Relaxed structures from a DFT study of interstitial Mg in Si3N4 (P31c)

They can include metastable forms and reference structures, such as a clean host or a free molecule. Learned potentials proposed many of the starting structures, and made any amorphous part.

A periodic cell (MgN48Si36, charge -2), relaxed in r2SCAN with forces of up to 0.31 eV/Å left:
85
Lattice="3.8763 -6.7139 5.6197 -7.7525 0 5.6197 -3.8763 -6.7139 -5.6197" pbc="T T T"
N -3.875 -6.735 -3.945
N -2.632 -8.836 -2.585
N -2.636 -4.594 -2.583
N -6.343 -6.787 -2.52
N -8.97 -6.601 -1.368
N -1.699 -11.122 -1.276
N -4.975 -9.353 -1.267
N -0.999 -6.364 -1.27
N -1.14 -2.652 -1.266
Si -3.551 -8.386 -1.165
N -3.87 -6.696 -1.167
Si -2.574 -5.593 -1.157
N -5.537 -4.425 -1.216
Si -5.613 -6.242 -0.969
Si -1.358 -10.003 -0.001
Si -0.182 -7.258 -0.022
Si -7.787 -7.051 0.019
Si -5.181 -3.207 -0.017
Si -2.281 -2.888 0.016
Si -6.156 -9.325 0.069
Mg -7.611 -4.329 0.109
N -2.589 -8.817 0.204
N -2.648 -4.56 0.218
N -5.966 -7.331 0.357
N -1.158 -10.84 1.532
N -0.934 -7.037 1.524
N -5.016 -4.091 1.525
N -1.672 -2.315 1.537
Si -10.273 -7.825 1.64
Si -2.453 -7.845 1.637
N -8.757 -6.996 1.559
Si -3.525 -5.026 1.648
Si 0.303 -11.765 1.668
N -5.589 -9.239 1.701
N -3.71 -6.706 1.677
Si -1.632 -0.589 1.692
Si -5.211 -7.6 2.119
N -7.761 -4.441 2.39
N 0.021 -4.464 2.478
N -3.839 -11.309 2.59
Si -7.942 -6.158 2.805
Si -0.205 -6.142 2.809
Si -6.156 -3.804 2.814
Si 1.587 -3.805 2.799
Si -9.129 -3.43 2.832
Si -1.327 -3.425 2.836
Si -4.125 -13.002 2.859
Si -2.277 -10.581 2.851
Si -5.241 -10.358 2.885
N -2.535 -8.888 3.006
N 1.422 -6.7 3.039
N -2.61 -4.559 3.027
N -6.584 -2.14 3.006
N -6.579 -11.401 3.051
N -6.306 -6.577 3.057
Si -3.87 -8.273 4.015
N -1.006 -6.357 4.345
Si -6.502 -12.407 4.433
N -5.602 -4.33 4.367
N -4.938 -9.695 4.509
Si -5.479 -6.052 4.484
Si 2.213 -6.14 4.475
Si -2.534 -5.496 4.495
Si -7.425 -1.712 4.461
N -3.841 -6.588 4.561
N -7.745 -8.967 5.281
N 0.043 -8.915 5.286
N -3.896 -2.135 5.301
Si -6.224 -9.667 5.648
Si -0.219 -7.234 5.619
Si -5.183 -3.189 5.623
N -2.692 -8.916 5.818
N -6.301 -6.744 5.832
N -2.671 -4.463 5.833
N -6.553 -11.363 5.857
N 1.412 -6.708 5.885
N -6.531 -2.116 5.861
N -1.049 -7.056 7.124
N -5.03 -4.073 7.143
N -5.618 -9.039 7.171
Si -2.597 -7.875 7.2
Si -3.555 -4.996 7.213
Si -5.501 -7.292 7.266
N -3.886 -6.718 7.269
N -3.955 -6.759 10.116

A periodic cell (MgN48Si36, charge -1, atomic moments summing to 0.4 μB), relaxed in r2SCAN with forces of up to 0.22 eV/Å left:
85
Lattice="3.8763 -6.7139 5.6197 -7.7525 0 5.6197 -3.8763 -6.7139 -5.6197" pbc="T T T"
N -3.871 -6.73 -3.941
N -2.652 -8.865 -2.568
N -2.624 -4.6 -2.576
N -6.316 -6.728 -2.533
N -1.68 -11.135 -1.265
N -5.021 -9.351 -1.261
N -8.842 -6.507 -1.318
N -0.986 -6.367 -1.265
N -1.139 -2.631 -1.255
N -3.826 -6.724 -1.174
N -5.577 -4.431 -1.203
Si -3.557 -8.427 -1.149
Si -5.477 -6.204 -1.062
Si -2.537 -5.594 -1.15
Si -1.355 -10.013 0.011
Si -6.224 -9.572 -0.003
Si -0.182 -7.255 -0.013
Si -5.17 -3.232 0.035
Si -2.279 -2.888 0.024
Si -7.861 -7.119 0.068
N -2.609 -8.85 0.218
N -2.635 -4.565 0.22
N -6.125 -6.937 0.329
N -0.944 -7.038 1.525
N -1.141 -10.824 1.553
N -5.657 -9.184 1.56
Si -2.46 -7.848 1.623
N -8.773 -7.024 1.587
N -3.733 -6.713 1.604
Si -3.515 -5.036 1.645
N -4.981 -4.104 1.569
N -1.673 -2.32 1.553
Si 0.315 -11.757 1.668
Si -10.294 -7.84 1.674
Si -1.624 -0.588 1.686
Si -5.281 -7.534 1.984
N -7.745 -4.428 2.433
N -3.847 -11.241 2.535
N 0.025 -4.484 2.502
Si -4.095 -12.939 2.828
Si -5.26 -10.278 2.807
Si -0.193 -6.169 2.817
Si -7.943 -6.147 2.81
Si -6.133 -3.793 2.836
Si 1.593 -3.83 2.818
Si -9.124 -3.425 2.848
Si -1.326 -3.449 2.83
Si -2.28 -10.55 2.853
N -6.537 -11.403 3.028
N -2.54 -8.858 3.021
N 1.442 -6.713 3.045
N -2.596 -4.603 3.032
N -6.322 -6.604 3.068
N -6.53 -2.127 3.065
Si -3.98 -8.251 3.839
N -1.005 -6.401 4.345
Si -6.453 -12.376 4.445
N -5.594 -4.343 4.39
N -4.981 -9.614 4.457
N -3.884 -6.651 4.513
Si 2.244 -6.153 4.477
Si -5.507 -6.06 4.49
Si -2.546 -5.596 4.459
Si -7.417 -1.712 4.483
N -7.763 -8.959 5.284
N 0.042 -8.936 5.297
N -3.892 -2.163 5.32
Si -6.24 -9.639 5.637
Si -0.211 -7.256 5.625
Si -5.206 -3.212 5.649
Mg -3.776 -10.866 5.818
N -6.303 -6.747 5.849
N -2.696 -4.572 5.815
N -6.548 -11.338 5.853
N -2.663 -8.99 5.932
N 1.428 -6.729 5.875
N -6.528 -2.12 5.887
N -1.029 -7.044 7.14
N -5.605 -9.052 7.165
Si -2.565 -7.899 7.233
Si -3.567 -5.045 7.236
N -5.022 -4.093 7.16
Si -5.49 -7.31 7.269
N -3.872 -6.749 7.272
N -3.901 -6.746 10.114

A periodic cell (MgN48Si36, charge -4), relaxed in r2SCAN with forces of up to 0.18 eV/Å left:
85
Lattice="3.8763 -6.7139 5.6197 -7.7525 0 5.6197 -3.8763 -6.7139 -5.6197" pbc="T T T"
N -3.864 -6.699 -3.951
N -2.633 -8.822 -2.584
N -2.644 -4.585 -2.583
N -6.337 -6.84 -2.507
N -8.939 -6.587 -1.37
N -1.658 -11.095 -1.271
N -4.963 -9.356 -1.266
N -1.041 -6.345 -1.264
N -3.89 -6.699 -1.155
Si -2.607 -5.582 -1.165
N -5.549 -4.434 -1.232
N -1.143 -2.644 -1.246
Si -3.537 -8.384 -1.142
Si -5.642 -6.249 -0.954
Si -1.262 -9.949 -0.003
Si -0.21 -7.198 0.016
Si -7.78 -7.067 0.017
Si -5.209 -3.228 -0.01
Si -2.291 -2.89 0.024
Si -6.153 -9.332 0.065
N -2.549 -8.795 0.209
N -2.671 -4.563 0.222
Mg -7.621 -4.389 0.171
N -5.98 -7.371 0.362
N -1.125 -10.784 1.534
N -5.027 -4.122 1.535
N -1.652 -2.31 1.533
Si 0.337 -11.702 1.613
Si -10.277 -7.806 1.641
N -8.758 -6.987 1.558
N -0.977 -7.031 1.568
N -5.548 -9.282 1.679
Si -2.488 -7.871 1.705
N -3.749 -6.728 1.698
Si -3.539 -5.054 1.658
Si -1.613 -0.577 1.692
Si -5.244 -7.644 2.171
N -3.769 -11.398 2.382
N -7.78 -4.433 2.408
N 0.04 -4.455 2.498
Si -4.106 -13.035 2.832
Si -2.294 -10.559 2.831
Si -5.164 -10.48 2.79
Si -7.967 -6.146 2.826
Si -0.19 -6.139 2.819
Si -6.166 -3.813 2.83
Si 1.608 -3.794 2.81
Si -9.151 -3.406 2.834
Si -1.31 -3.421 2.834
N -6.545 -11.466 2.973
N -2.592 -4.549 3.004
N -6.572 -2.139 3.037
N -2.634 -8.898 3.052
N 1.436 -6.691 3.056
N -6.349 -6.581 3.071
Si -4.171 -8.323 4.186
Si -6.465 -12.342 4.445
N -4.798 -10.1 4.401
N -0.999 -6.346 4.355
N -5.612 -4.344 4.37
N -3.849 -6.551 4.51
Si -5.508 -6.109 4.529
Si 2.238 -6.122 4.476
Si -2.547 -5.498 4.468
Si -7.426 -1.693 4.471
N -7.689 -8.882 5.256
N 0.027 -8.927 5.293
N -3.905 -2.149 5.299
Si -5.982 -9.357 5.472
Si -0.22 -7.238 5.616
Si -5.197 -3.203 5.618
N -6.548 -11.278 5.82
N -2.678 -4.463 5.805
N -2.717 -8.99 5.895
N 1.422 -6.718 5.88
N -6.533 -2.109 5.87
N -6.426 -6.495 5.96
N -1.054 -7.101 7.122
N -5.016 -4.058 7.15
N -5.62 -9.018 7.207
Si -2.614 -7.902 7.208
Si -5.519 -7.282 7.225
N -3.896 -6.731 7.232
Si -3.558 -5.019 7.177
N -3.926 -6.734 10.115

A periodic cell (MgN48Si36, charge -3, atomic moments summing to 0.4 μB), relaxed in r2SCAN with forces of up to 0.23 eV/Å left:
85
Lattice="3.8763 -6.7139 5.6197 -7.7525 0 5.6197 -3.8763 -6.7139 -5.6197" pbc="T T T"
N -3.87 -6.71 -3.95
N -2.633 -8.824 -2.588
N -2.644 -4.585 -2.583
N -6.338 -6.826 -2.509
N -8.949 -6.59 -1.366
N -1.677 -11.105 -1.274
N -4.965 -9.353 -1.265
N -1.025 -6.354 -1.265
N -1.144 -2.646 -1.258
Si -3.543 -8.38 -1.153
N -3.885 -6.693 -1.158
Si -2.593 -5.585 -1.16
N -5.556 -4.428 -1.227
Si -5.637 -6.25 -0.953
Si -1.313 -9.968 -0.006
Si -0.195 -7.224 0
Si -7.779 -7.074 0.019
Si -5.203 -3.211 -0.022
Si -2.289 -2.889 0.018
Si -6.144 -9.324 0.079
Mg -7.6 -4.389 0.141
N -2.568 -8.796 0.209
N -2.666 -4.562 0.222
N -5.967 -7.363 0.373
N -1.141 -10.798 1.533
N -5.031 -4.102 1.522
N -1.656 -2.31 1.529
Si 0.314 -11.726 1.642
Si -10.275 -7.811 1.637
N -8.758 -6.985 1.554
N -0.959 -7.04 1.552
N -5.553 -9.261 1.708
Si -2.481 -7.855 1.683
N -3.741 -6.715 1.705
Si -3.538 -5.037 1.658
Si -1.621 -0.582 1.692
Si -5.237 -7.621 2.166
N -7.774 -4.436 2.392
N -3.796 -11.374 2.453
N 0.033 -4.458 2.484
Si -4.111 -13.031 2.841
Si -2.296 -10.568 2.836
Si -5.19 -10.446 2.832
Si -7.96 -6.149 2.818
Si -0.193 -6.139 2.813
Si -6.164 -3.809 2.822
Si 1.599 -3.796 2.802
Si -9.141 -3.416 2.83
Si -1.313 -3.417 2.833
N -6.563 -11.441 3.006
N -2.619 -8.894 3.035
N 1.431 -6.699 3.048
N -2.599 -4.54 3.013
N -6.583 -2.139 3.015
N -6.334 -6.568 3.061
Si -4.012 -8.306 4.151
Si -6.483 -12.376 4.437
N -0.994 -6.34 4.351
N -5.603 -4.338 4.363
N -4.841 -9.977 4.452
N -3.821 -6.545 4.535
Si -5.479 -6.093 4.503
Si 2.226 -6.13 4.475
Si -2.527 -5.475 4.484
Si -7.427 -1.702 4.463
N -7.709 -8.923 5.26
N 0.032 -8.918 5.285
N -3.896 -2.147 5.306
Si -6.114 -9.564 5.562
Si -0.219 -7.232 5.616
Si -5.192 -3.198 5.616
N -6.563 -11.31 5.836
N -2.716 -8.936 5.838
N -2.659 -4.452 5.829
N 1.418 -6.711 5.884
N -6.374 -6.589 5.906
N -6.531 -2.109 5.862
N -1.053 -7.088 7.122
N -5.022 -4.063 7.144
N -5.613 -9.028 7.178
Si -2.611 -7.885 7.199
Si -5.513 -7.285 7.239
N -3.894 -6.723 7.247
Si -3.558 -5.007 7.19
N -3.939 -6.745 10.117

A periodic cell (MgN48Si36, charge -1, atomic moments summing to 0.4 μB), relaxed in r2SCAN with forces of up to 0.12 eV/Å left:
85
Lattice="3.8763 -6.7139 5.6197 -7.7525 0 5.6197 -3.8763 -6.7139 -5.6197" pbc="T T T"
N -3.866 -6.731 -3.982
N -2.818 -8.893 -2.628
N -2.583 -4.639 -2.57
N -6.334 -6.718 -2.546
N -1.609 -11.198 -1.43
N -5.046 -9.376 -1.249
N -3.888 -6.702 -1.17
N -8.735 -6.427 -1.225
N -1.02 -6.421 -1.227
N -1.138 -2.665 -1.244
Si -3.579 -8.416 -1.125
Si -5.51 -6.146 -1.122
Si -2.558 -5.61 -1.146
N -5.621 -4.417 -1.128
Si -6.177 -9.63 0.033
Si -2.291 -2.921 0.026
Si -7.953 -7.292 0.05
Si -0.212 -7.24 0.081
Si -5.205 -3.274 0.075
N -2.665 -4.599 0.247
Mg -2.516 -10.801 0.346
N -2.77 -8.813 0.261
N -6.313 -6.777 0.267
N -1.699 -2.307 1.546
N -5.551 -9.062 1.562
Si -2.568 -7.896 1.639
N -8.791 -7.037 1.561
N -1.053 -7.029 1.572
N -4.998 -4.09 1.589
Si 0.292 -11.722 1.677
Si -10.332 -7.857 1.653
Si -5.484 -7.326 1.685
N -3.875 -6.723 1.714
Si -3.549 -5.041 1.679
Si -1.619 -0.557 1.672
N -1.148 -10.924 1.764
N -3.823 -11.175 2.464
N -7.719 -4.514 2.528
N -0.016 -4.526 2.49
Si -4.092 -12.869 2.846
Si -0.225 -6.21 2.834
Si 1.553 -3.857 2.773
Si -6.158 -3.849 2.838
Si -9.076 -3.485 2.837
Si -1.336 -3.448 2.823
Si -2.23 -10.532 2.946
Si -5.249 -10.183 2.859
Si -7.973 -6.202 2.851
N -6.381 -11.525 2.979
N -2.619 -8.844 3.092
N 1.391 -6.822 3.054
N -6.325 -6.74 3.077
N -2.62 -4.612 3.053
N -6.52 -2.166 3.06
Si -7.902 -9.354 3.751
N -4.943 -9.421 4.405
N -1.014 -6.406 4.382
Si 2.295 -6.182 4.382
N -5.541 -4.424 4.354
Si -6.408 -12.366 4.498
Si -3.523 -8.435 4.494
N -3.87 -6.737 4.502
Si -5.5 -6.154 4.498
Si -2.557 -5.609 4.466
Si -7.42 -1.754 4.479
N 0.025 -8.957 5.333
N -3.867 -2.261 5.344
N -7.619 -8.862 5.371
Si -0.209 -7.273 5.647
Si -5.208 -3.304 5.628
Si -6.137 -9.661 5.669
N -6.522 -11.335 5.865
N -2.592 -8.822 5.888
N -6.319 -6.671 5.912
N 1.418 -6.634 5.857
N -2.657 -4.607 5.854
N -6.488 -2.153 5.855
N -5.041 -4.173 7.115
N -5.512 -9.072 7.184
N -1 -7.039 7.188
Si -2.536 -7.851 7.308
Si -5.505 -7.342 7.28
N -3.878 -6.765 7.295
Si -3.555 -5.079 7.261
N -3.848 -6.78 10.093

A periodic cell (MgN48Si36, charge -2), relaxed in r2SCAN with forces of up to 0.21 eV/Å left:
85
Lattice="3.8763 -6.7139 5.6197 -7.7525 0 5.6197 -3.8763 -6.7139 -5.6197" pbc="T T T"
N -3.86 -6.745 -3.938
N -2.581 -8.864 -2.602
N -6.371 -6.891 -2.598
N -2.54 -4.662 -2.629
N -5.318 -4.628 -1.59
N -1.608 -11.1 -1.301
N -4.949 -9.378 -1.285
N -8.787 -6.477 -1.308
N -0.94 -6.394 -1.276
Si -5.436 -6.24 -1.265
Si -3.464 -8.468 -1.162
N -3.79 -6.798 -1.17
Si -2.522 -5.621 -1.17
N -1.051 -2.714 -1.224
Mg -5.128 -3.408 -0.094
Si -1.174 -9.989 -0.039
Si -6.126 -9.602 -0.023
Si -7.906 -7.262 -0.028
Si -0.118 -7.311 -0.005
Si -2.282 -2.905 -0.009
N -2.496 -8.849 0.193
N -6.225 -6.845 0.161
N -2.649 -4.603 0.21
N -1.124 -10.798 1.477
N -5.502 -9.057 1.501
N -8.72 -6.995 1.516
N -0.945 -7.04 1.53
N -1.613 -2.35 1.509
Si -2.462 -7.885 1.635
Si -5.425 -7.318 1.623
N -3.785 -6.773 1.644
Si -1.609 -0.623 1.631
Si 0.294 -11.748 1.655
Si -10.265 -7.825 1.651
Si -3.514 -5.05 1.664
N -4.935 -4.194 1.721
N -7.683 -4.411 2.439
N -3.842 -11.243 2.49
N 0.074 -4.474 2.469
Si -4.084 -12.946 2.782
Si -2.241 -10.607 2.769
Si -5.182 -10.176 2.783
Si -7.911 -6.163 2.807
Si -0.175 -6.155 2.808
Si 1.643 -3.837 2.805
Si -1.279 -3.456 2.788
Si -6.04 -3.805 2.875
Si -9.11 -3.408 2.851
N -6.454 -11.344 3.014
N -2.585 -8.894 3.031
N -6.269 -6.678 3.005
N -2.52 -4.633 3.017
N 1.469 -6.627 3.056
N -6.473 -2.132 3.057
N -5.048 -9.216 4.203
N -0.966 -6.392 4.343
Si -6.438 -12.353 4.432
Si -3.547 -8.404 4.4
N -3.81 -6.689 4.436
Si -2.486 -5.588 4.449
N -5.579 -4.405 4.428
Si -5.453 -6.138 4.458
Si 2.29 -6.108 4.479
Si -7.39 -1.732 4.468
N 0.183 -8.845 5.179
N -7.58 -8.973 5.312
N -3.834 -2.252 5.3
Si -0.13 -7.274 5.592
Si -5.916 -9.748 5.711
Si -5.182 -3.268 5.653
N -6.707 -11.36 5.777
N -2.621 -4.578 5.827
N -2.899 -8.925 5.915
N -6.263 -6.704 5.853
N 1.472 -6.633 5.887
N -6.449 -2.103 5.859
Si -3.825 -10.78 6.067
N -1.032 -7.06 7.094
Si -2.569 -7.876 7.246
N -4.961 -4.085 7.164
N -5.687 -8.944 7.313
Si -5.489 -7.256 7.299
N -3.849 -6.703 7.287
Si -3.506 -5.021 7.255
N -3.866 -6.765 10.066

A periodic cell (MgN48Si36, charge -3, atomic moments summing to 0.4 μB), relaxed in r2SCAN with forces of up to 0.17 eV/Å left:
85
Lattice="3.8763 -6.7139 5.6197 -7.7525 0 5.6197 -3.8763 -6.7139 -5.6197" pbc="T T T"
N -4.042 -6.795 -4.177
Si -3.386 -5.164 -3.894
N -2.584 -8.881 -2.617
N -6.351 -6.74 -2.641
N -2.885 -4.186 -2.453
Si -2.487 -5.655 -1.454
N -1.687 -11.139 -1.299
N -5.05 -9.352 -1.314
N -8.757 -6.37 -1.306
N -5.64 -4.459 -1.288
N -1.226 -2.518 -1.307
Si -3.544 -8.425 -1.235
N -3.882 -6.745 -1.226
N -0.868 -6.306 -1.174
Si -5.521 -6.214 -1.202
Si -2.363 -2.969 -0.077
Si -1.343 -10.043 0.014
Si -6.247 -9.537 -0.038
Si -0.171 -7.213 0.014
Si -5.262 -3.339 -0.021
N -2.682 -4.652 0.137
N -2.628 -8.868 0.188
N -6.292 -6.858 0.157
Si -8.18 -7.201 0.306
N -1.121 -10.843 1.512
Si -10.22 -7.679 1.505
N -5.059 -4.144 1.514
N -1.811 -2.377 1.496
N -5.642 -9.039 1.568
Si -2.545 -7.877 1.608
Si -5.506 -7.265 1.609
N -0.979 -7.112 1.555
N -3.844 -6.759 1.613
Si -3.552 -5.053 1.556
Si -1.705 -0.641 1.571
N -3.859 -11.223 2.421
N -9.838 -6.218 2.441
N -0.043 -4.51 2.482
N -7.801 -4.421 2.522
Si -8.085 -6.19 2.619
Si -4.094 -12.915 2.808
Si -2.27 -10.586 2.767
Si -5.174 -10.198 2.781
Si -0.221 -6.199 2.809
Si -6.214 -3.855 2.811
Si 1.515 -3.861 2.79
Si -1.406 -3.458 2.768
Si -9.178 -3.386 2.826
Mg -7.881 -8.794 2.949
N -6.535 -11.264 3.021
N -2.674 -8.888 3.002
N 1.436 -6.681 2.999
N -6.252 -6.643 3.011
N -2.655 -4.639 2.989
N -6.53 -2.143 3.028
N -5.026 -9.355 4.312
N -1.051 -6.431 4.319
N -5.523 -4.409 4.329
Si -3.551 -8.432 4.431
Si -5.484 -6.126 4.424
Si -2.569 -5.595 4.426
Si -6.406 -12.336 4.463
N -3.853 -6.735 4.462
Si 2.259 -6.17 4.45
Si -7.453 -1.739 4.466
N -7.739 -8.949 5.175
N -0.064 -8.99 5.288
N -3.952 -2.216 5.357
Si -6.158 -9.636 5.611
Si -0.264 -7.31 5.59
Si -5.295 -3.261 5.614
N -6.552 -11.286 5.811
N -2.652 -8.862 5.829
N 1.345 -6.758 5.778
N -6.273 -6.736 5.834
N -2.669 -4.561 5.803
N -6.701 -2.339 5.853
N -5.554 -8.999 7.102
N -1.047 -7.034 7.126
Si -5.478 -7.289 7.245
N -3.851 -6.717 7.246
Si -3.543 -5.024 7.23
N -5.016 -4.09 7.178
Si -2.558 -7.868 7.261
N -3.86 -6.729 10.01

A periodic cell (MgN48Si36, charge -4), relaxed in r2SCAN with forces of up to 0.23 eV/Å left:
85
Lattice="3.8763 -6.7139 5.6197 -7.7525 0 5.6197 -3.8763 -6.7139 -5.6197" pbc="T T T"
N -3.92 -6.987 -4.013
N -2.597 -8.904 -2.607
N -6.358 -6.851 -2.621
N -2.558 -4.548 -2.461
N -1.02 -6.46 -1.364
N -5.041 -9.35 -1.332
N -8.799 -6.524 -1.326
N -1.122 -2.604 -1.276
N -1.652 -11.113 -1.25
Si -3.556 -8.422 -1.232
N -3.882 -6.731 -1.226
Si -5.539 -6.257 -1.209
Si -2.539 -5.611 -1.193
N -5.732 -4.584 -1.201
Si -5.244 -3.308 -0.157
Si -6.184 -9.638 -0.053
Si -1.415 -9.939 0.043
Si -7.989 -7.345 -0.047
Si -0.231 -7.206 -0.025
Si -2.294 -2.964 -0.033
N -2.679 -8.784 0.148
N -6.343 -6.861 0.18
N -2.686 -4.622 0.198
N -1.093 -6.626 1.312
N -5.66 -9.073 1.473
N -8.779 -7.089 1.483
N -5.034 -4.102 1.473
N -1.73 -2.43 1.507
N -1.324 -10.661 1.569
Si -10.323 -7.923 1.603
Si -5.486 -7.357 1.599
N -3.873 -6.747 1.619
Si -3.575 -5.062 1.601
Si -1.626 -0.704 1.613
Mg 0.262 -11.807 1.656
Si -2.474 -7.932 1.701
N -3.888 -11.329 2.521
N -7.742 -4.495 2.456
N 0.038 -4.485 2.545
Si -0.642 -9.02 2.726
Si -7.987 -6.186 2.743
Si -0.186 -6.208 2.71
Si -6.171 -3.849 2.737
Si -4.102 -12.973 2.786
Si -5.066 -10.072 2.798
Si 1.619 -3.87 2.823
Si -9.109 -3.454 2.813
Si -1.348 -3.501 2.783
Si -2.379 -10.483 2.93
N -3.458 -9.035 2.86
N -6.442 -11.319 2.955
N -6.334 -6.715 2.966
N 1.514 -6.603 2.969
N -2.637 -4.641 3.001
N -6.537 -2.159 2.972
N -1.01 -6.471 4.277
N -5.567 -4.435 4.281
Si -6.39 -12.268 4.399
N -5.224 -9.269 4.385
Si -3.738 -8.448 4.44
N -3.89 -6.723 4.435
Si -5.516 -6.163 4.391
Si 2.297 -6.131 4.444
Si -2.55 -5.647 4.398
Si -7.406 -1.698 4.42
N -3.886 -2.311 5.216
N 0.028 -8.984 5.39
N -7.798 -8.918 5.389
Si -0.197 -7.3 5.584
Si -5.215 -3.34 5.574
N -6.438 -11.294 5.729
Si -6.246 -9.648 5.662
N -2.647 -8.843 5.732
N 1.441 -6.776 5.803
N -6.304 -6.736 5.797
N -2.646 -4.62 5.77
N -6.475 -2.191 5.782
N -5.46 -9.032 7.126
N -1.034 -7.069 7.092
N -5.003 -4.128 7.121
Si -2.56 -7.881 7.184
Si -5.472 -7.307 7.222
N -3.841 -6.729 7.21
Si -3.496 -5.026 7.235
N -3.833 -6.714 10.028

A periodic cell (MgN48Si36, charge -1, atomic moments summing to 0.5 μB), relaxed in r2SCAN with forces of up to 0.13 eV/Å left:
85
Lattice="3.8763 -6.7139 5.6197 -7.7525 0 5.6197 -3.8763 -6.7139 -5.6197" pbc="T T T"
N -3.843 -6.727 -3.949
N -2.59 -8.862 -2.596
N -6.362 -6.886 -2.601
N -2.555 -4.641 -2.619
N -5.409 -4.606 -1.539
N -1.614 -11.108 -1.301
N -4.962 -9.376 -1.285
N -8.768 -6.47 -1.303
N -0.954 -6.375 -1.276
Si -5.455 -6.234 -1.257
Si -3.488 -8.459 -1.166
N -3.806 -6.783 -1.172
Si -2.538 -5.609 -1.167
N -1.036 -2.702 -1.244
Mg -5.036 -3.38 -0.098
Si -1.245 -9.987 -0.035
Si -6.126 -9.618 -0.018
Si -7.915 -7.286 -0.025
Si -0.149 -7.282 -0.004
Si -2.257 -2.891 -0.012
N -2.54 -8.848 0.204
N -6.253 -6.809 0.178
N -2.666 -4.583 0.207
Si -7.59 -4.061 0.481
N -1.114 -10.792 1.48
N -5.508 -9.052 1.507
N -8.722 -6.998 1.519
N -0.96 -7.042 1.532
N -1.594 -2.343 1.506
Si 0.314 -11.735 1.646
Si -2.485 -7.877 1.642
Si -5.437 -7.313 1.624
N -3.8 -6.763 1.645
Si -1.595 -0.613 1.63
Si -10.263 -7.826 1.656
Si -3.52 -5.044 1.668
N -4.954 -4.198 1.711
N -7.674 -4.418 2.432
N -3.849 -11.246 2.474
N 0.073 -4.484 2.472
Si -4.076 -12.952 2.778
Si -2.254 -10.605 2.765
Si -5.186 -10.186 2.774
Si -7.911 -6.176 2.81
Si -0.168 -6.166 2.808
Si 1.638 -3.836 2.805
Si -1.28 -3.459 2.788
Si -6.028 -3.804 2.894
Si -9.106 -3.417 2.853
N -6.459 -11.345 3.018
N -2.61 -8.896 3.03
N -6.273 -6.691 3.017
N 1.476 -6.671 3.046
N -2.532 -4.63 3.019
N -6.456 -2.134 3.062
N -5.05 -9.258 4.241
N -0.964 -6.394 4.341
Si -6.412 -12.344 4.435
Si -3.544 -8.416 4.413
N -3.811 -6.706 4.445
Si -2.485 -5.594 4.448
N -5.576 -4.417 4.437
Si -5.452 -6.149 4.463
Si 2.298 -6.118 4.47
Si -7.371 -1.721 4.469
N 0.226 -8.816 5.15
N -7.655 -8.954 5.285
N -3.832 -2.266 5.305
Si -6.069 -9.666 5.629
Si -0.113 -7.257 5.588
Si -5.179 -3.279 5.664
N -6.612 -11.328 5.797
N -6.27 -6.738 5.848
N -2.62 -4.592 5.834
N -2.874 -8.966 5.92
N 1.486 -6.617 5.89
N -6.442 -2.105 5.861
N -1.018 -7.071 7.09
N -5.613 -9.007 7.221
Si -2.546 -7.888 7.249
N -4.964 -4.1 7.17
Si -5.474 -7.283 7.285
N -3.838 -6.728 7.28
Si -3.508 -5.036 7.258
N -3.846 -6.75 10.076

A periodic cell (MgN48Si36, charge -4), relaxed in r2SCAN with forces of up to 0.16 eV/Å left:
85
Lattice="3.8763 -6.7139 5.6197 -7.7525 0 5.6197 -3.8763 -6.7139 -5.6197" pbc="T T T"
N -3.888 -6.769 -3.948
N -2.647 -8.915 -2.599
N -6.353 -6.877 -2.596
N -2.539 -4.679 -2.644
N -5.275 -4.638 -1.583
N -8.87 -6.491 -1.361
N -1.629 -11.131 -1.315
N -4.964 -9.371 -1.283
Si -5.384 -6.253 -1.272
N -1.081 -2.719 -1.258
Si -3.467 -8.495 -1.15
N -3.745 -6.818 -1.192
N -0.932 -6.426 -1.226
Si -2.5 -5.636 -1.171
Si -1.132 -10.033 -0.045
Si -6.18 -9.476 -0.018
Si -0.097 -7.344 0.009
Mg -5.34 -3.422 -0.034
Si -2.309 -2.921 -0.023
Si -7.913 -6.88 0.111
N -6.096 -6.939 0.136
N -2.474 -8.88 0.182
N -2.611 -4.627 0.21
Si -7.738 -4.505 0.491
N -1.142 -10.818 1.489
N -5.473 -9.056 1.528
N -0.928 -7.07 1.536
N -1.621 -2.362 1.498
Si -2.444 -7.909 1.621
Si -5.38 -7.325 1.636
N -3.742 -6.777 1.637
Si -1.64 -0.635 1.616
Si 0.273 -11.778 1.653
Si -10.308 -7.875 1.662
N -8.77 -7.141 1.669
Si -3.489 -5.05 1.661
N -4.898 -4.204 1.752
N -3.832 -11.23 2.548
N -7.686 -4.5 2.502
N 0.066 -4.499 2.453
Si -4.067 -12.931 2.821
Si -2.23 -10.605 2.803
Si -5.163 -10.153 2.818
Si -0.187 -6.172 2.813
Si 1.627 -3.857 2.792
Si -6.064 -3.808 2.836
Si -9.077 -3.453 2.817
Si -1.269 -3.452 2.79
Si -7.928 -6.229 2.851
N -6.479 -11.284 3.007
N -2.587 -8.893 3.011
N -6.263 -6.691 3.006
N 1.45 -6.676 3.036
N -2.501 -4.624 3.009
N -6.524 -2.132 2.989
N -5.003 -9.202 4.246
N -0.973 -6.372 4.347
Si -6.487 -12.353 4.385
Si -3.504 -8.34 4.408
N -3.842 -6.618 4.376
Si -5.46 -6.087 4.445
N -5.592 -4.354 4.424
Si -7.41 -1.742 4.432
Si 2.255 -6.146 4.466
Si -2.497 -5.551 4.456
N 0.131 -8.908 5.217
N -7.547 -8.998 5.329
N -3.866 -2.102 5.349
Si -0.21 -7.329 5.603
Si -5.163 -3.183 5.63
N -6.819 -11.375 5.736
Si -5.824 -9.85 5.704
N -2.6 -8.507 5.767
N -6.251 -6.705 5.845
N -2.651 -4.502 5.808
N -6.505 -2.106 5.843
N 1.439 -6.686 5.859
N -0.986 -6.989 7.142
N -4.985 -4.046 7.145
Si -2.529 -7.773 7.226
Si -3.521 -4.954 7.235
N -5.553 -8.976 7.25
Si -5.458 -7.261 7.277
N -3.852 -6.633 7.304
N -3.901 -6.779 10.039
